compound	symmetry	system	method	remark	result	lab value
KLiTe	P4/nmm	-	PET-OMAD-S (machine-learned potential)	-	volume per atom 29 A^3/atom	volume = 30.12 Å³/atom (diffraction)
AuBiO₂	P4mm	-	PBE+D3(BJ)	-	unit-cell edge length a 4.054 Å; lattice parameter c 3.776 Å; ρ_calc 11.72 g/cm3; nearest-neighbor distance averaged over all atoms 2.310 Å	-
Cr₂AlSbSe₆	R3	-	MACE-MPA-0 (machine-learned potential)	-	bulk modulus B_0 43 GPa	-
ordered Ge₂.₅Sn₀.₅N₄	Pm	-	HSEsol	-	calculated E_g^dir 2.634 eV	-
Pb₃ZrTi₂O₉	P4mm	+1.2% biaxial strain in the (100) plane	SevenNet-0 (machine-learned potential)	-	volume per atom 14 A^3/atom	-
ordered MoS₁.₅Te₀.₅	P3m1	-	rVV10	-	calculated band gap 0.2 eV	-
Ag₂I₃	R-3c	-	r²SCAN	-	unit-cell edge length a 7.409 Å; lattice parameter c 20.37 Å; ρ_calc 6.138 g/cm3; nearest-neighbor distance averaged over all atoms 2.970 Å; shortest Ag–neighbor distance in the first coordination shell 2.970 Å; longest Ag–neighbour distance in the first coordination sphere 2.998 Å	-
hexagonal CdSe	-	at 2 GPa	PBE	-	volume per atom 29 A^3/atom	CdSe (P63mc) at ambient pressure: volume = 28.05 Å³/atom (diffraction)
TiPtSi	Pnma	-	PBE	doubtful: it includes the strain energy of another functional's geometry	ΔE_f -1.0 eV per atom	-
MgCoTe₂	P-4m2	-	MACE-MPA-0 (machine-learned potential)	not the ground state	elastic tensor component C44 16.63 GPa; ν_VRH 0.328; polycrystalline longitudinal elastic wave velocity v_l 3.470 km s⁻¹; transverse acoustic velocity v_T in polycrystalline form 1.754 km s⁻¹; Debye temperature derived from elastic moduli 189.0 K	-
Pt₃NiGe₂Si₂	Pm	+1.5% biaxial strain in the (001) plane	PET-OMat-S (machine-learned potential)	-	total energy per atom referenced to zero strain 4.610 meV/atom; average in-plane stress (tensile positive) 3.130 GPa	-
CdZnHf₂O₆	R3	-	PBEsol	-	lowest zone-center optical phonon frequency (negative if imaginary) 106.0 1/cm; relative permittivity ε_r (electronic contribution, averaged over directions) 4.697; polarization-averaged long-wavelength refractive index 2.167; optical anisotropy Δn (n_e − n_o) -0.111	-
GeBiGa₃Te₇	P3m1	+0.75% biaxial strain in the (0001) plane	rVV10	-	volume per atom 30 A^3/atom	-
ordered Hf₀.₅Ti₀.₅N	P-6m2	-	PBEsol	-	N(E) within ~0.2 eV of E_F 0.273 states/eV per atom	-
Cd₂Ga₂O₅	P-3m1	at 6 GPa	rev-vdW-DF2	-	lowest zone-center optical phonon frequency (negative if imaginary) 52.16 1/cm	-
Hf5S8Se2	P-3m1	-	PBE+D3(BJ)	-	CBM effective mass 0.54 mₑ	-
DyTaO₄	P2/c	-	CHGNet 0.3.0 (machine-learned potential)	without LO-TO splitting	maximum zone-center phonon frequency (no LO-TO splitting) 777 1/cm	-
InAlO₃	Pm-3m	-	PBE	-	ν_VRH 0.299; polycrystalline longitudinal elastic wave velocity v_l 6.886 km s⁻¹; transverse acoustic velocity v_T in polycrystalline form 3.687 km s⁻¹; Debye temperature derived from elastic moduli 564.7 K	-
ordered Cd₀.₇₅Zn₀.₂₅S	P3m1	-	PET-OMat-S (machine-learned potential)	without LO-TO splitting	maximum zone-center phonon frequency (no LO-TO splitting) 308 1/cm	-
GaSiGe₂	P2	-	PBE	doubtful	N(E) within ~0.4 eV of E_F 0.334 states/eV per atom	-
ScFe₆Ge₆	P6/mmm	-	PBE	-	ΔE_f -0.3 eV per atom	-
Fe3Co2Ni	P4/mmm	-1% biaxial strain in the (100) plane	PBE	doubtful	magnetization M 2.1 Bohr magnetons per atom	-
InGaAl₂O₆	Cm	-	r²SCAN	doubtful: it includes the strain energy of another functional's geometry	ΔE_f -2.5 eV per atom	-
La₂O₂Se	P-3m1	-1% uniaxial strain along [0001]	LDA	doubtful	CBM effective mass 0.88 mₑ	-